Benchmark for β-FeP4 (C2/c)

### Volume
| source | value | notes |
|---|---|---|
| r²SCAN | 14.48 Å³/atom | calculated |
| PET-OMat-S (machine-learned potential) | 14.51 Å³/atom | calculated |
| SevenNet-0 (machine-learned potential) | 14.67 Å³/atom | calculated |
| PBEsol | 14.19 Å³/atom | calculated |
| PBE | 14.65 Å³/atom | calculated |
| expt. | 14.55 Å³/atom | diffraction |